First-principles data

Within vdW-DF2, cesium iodate [R3m, No. 160] is found to have a cell volume per atom of 22.0 Å³/atom. When it is measured, the volume is 20.37 Å³/atom (296 K, diffraction).

Within vdW-DF3-opt2, alpha-Ta5Si3 [I4/mcm] is found to have a cell volume per atom of 15.8 Å³/atom. In the lab, it shows a volume of 15.76 Å³/atom (diffraction).

PtTe (platinum telluride) [R-3m, No. 166] was studied in OFR2, where its cell volume per atom equals 22.9 Å³/atom. Measurements on it find a volume of 22.65 Å³/atom (diffraction).

Within r2SCANh, K2Hg(CN)4 [Fd-3m] is found to have a cell volume per atom of 23.9 Å³/atom. As measured, it has a volume of 23.61 Å³/atom (diffraction).

Ba2BiInSe5 (barium bismuth indium selenide) [Cmc2_1, No. 36] was studied in SCAN, where its cell volume per atom equals 30.9 Å³/atom. Measurements on it find a volume of 30.29 Å³/atom (293 K, diffraction).

alpha-potassium bifluoride was studied in r2SCAN meta-GGA, where its cell volume per atom equals 13.3 Å³/atom. Experiment gives it a volume of 13.68 Å³/atom (diffraction).

Within vdW-DF3-opt2, Cs2In2O16Te6 [P-1, No. 2] is found to have a cell volume per atom of 17.9 Å³/atom. Experimentally, it has a volume of 17.95 Å³/atom (298 K, diffraction).

Within optB86b-vdW, B2 RuZr [Pm-3m, No. 221] is found to have a cell volume per atom of 17.2 Å³/atom. When RuZr (Pm-3m) is measured, the volume is 17.16 Å³/atom (diffraction).

Within r2SCAN meta-GGA, blue bronze K3Mo10O30 is found to have a cell volume per atom of 14.2 Å³/atom. In the lab, it shows a volume of 14.08 Å³/atom (diffraction).

Within BEEF-vdW, CsDyCdSe3 [Cmcm] is found to have a cell volume per atom of 33.4 Å³/atom. Experimentally, it has a volume of 31.00 Å³/atom (153 K, diffraction).

B2 AuTm was studied in PBE0, where its cell volume per atom equals 22.1 Å³/atom. As measured, AuTm (Pm-3m) has a volume of 21.80 Å³/atom (diffraction).

Within BEEF-vdW, Cs2Ge3S8Zn [P2_1/c, No. 14] (remark: it relaxed far from the starting structure) is found to have a cell volume per atom of 30.5 Å³/atom. In experiments on it, the volume is 27.55 Å³/atom (293 K, diffraction).

LuMnO3 [P63cm] was studied in PBE0, where its cell volume per atom equals 11.9 Å³/atom. In the lab, it shows a volume of 11.96 Å³/atom (293 K, diffraction).

Within r2SCAN+rVV10, SrHI3O9 [P21/c] is found to have a cell volume per atom of 14.4 Å³/atom.

TlSe-type thallium indium ditelluride was studied in r2SCAN meta-GGA, where its cell volume per atom equals 34.1 Å³/atom. As measured, TlInTe2 (I4/mcm) has a volume of 32.28 Å³/atom (diffraction).

CsInCl3 (cesium indium chloride) [I4/m, No. 87] was studied in r2SCAN0, where its cell volume per atom equals 32.3 Å³/atom.